Calculated properties

[DFT (r2SCAN)] KScPb2O6 (Amm2, #38): volume = 15.3 Å3/atom
[revTPSS] BST50 (BaSrTi2O6) (Pm, #6), uniaxial strain ∥ [100]: +3% (remark: doubtful): harmonic average of the effective mass of holes over crystal directions = 1.221 m0
[DFT-LDA] lead selenide (PbSe) (I4/mmm, #139): E_f = -0.52 eV atom⁻¹ [experiment: PbSe (Fm-3m): formation enthalpy = -102.93 kJ/mol]
[DFT (PBE)] LiBaBi (P-6m2, #187): effective mass of electrons = 0.07 m0
[SevenNet-l3i5 (machine-learned potential)] rhombohedral lead zirconate (R3m, #160): volume = 15.3 Å3/atom [experiment: PbZrO3 (Pbam): volume = 14.25 Å³/atom (300 K, diffraction)]
[DFT-LDA] SrCaSn2O6 (P4/mmm, #123): E_f = -2.49 eV atom⁻¹
[PET-MAD-S 1.6 (machine-learned potential)] CsCl-type CaPd (Pm-3m): aggregate compressional wave velocity VP = 4.089 km/s, aggregate shear-wave velocity VS = 2.051 km/s, elastic Debye temperature θD = 246.6 K
[SevenNet-l3i5+D3(BJ) (machine-learned potential)] RbH8AlN4 (P4/n, #85): E_f = -0.57 eV atom⁻¹
[WC] ScLi2 (I4/mmm), on the lattice of ScAg2: near-Fermi-level density of states (DOS, window half-width ≈ 0.2 eV) = 0.893 states/eV per atom, average electron speed at the Fermi level = 2.722 10⁵ m/s
[rev-vdW-DF2] Mo3ReS8 (Imm2, #44), biaxially strained by -2% in the (010) plane: computed band gap = 0.00 eV
[DFT-LDA] lanthanum copper oxyselenide (LaCuOSe) (P4/nmm, #129), uniaxial strain ∥ [100]: +1%: computed band gap = 1.55 eV [experiment: unstrained LaCuOSe (P4/nmm): band gap = 2.8 eV (powder, diffuse reflectance absorption edge)]
[DFT (r2SCAN)] C15 ZrV2 (Fd-3m), -2.4% biaxial strain in the (001) plane: near-Fermi-level density of states (DOS, window half-width ≈ 0.2 eV) = 1.957 states/eV per atom, energy difference ΔE with respect to the unstrained lattice = 1.353 meV atom⁻¹, direction-averaged in-plane stress σip (positive for tension) = -1.172 GPa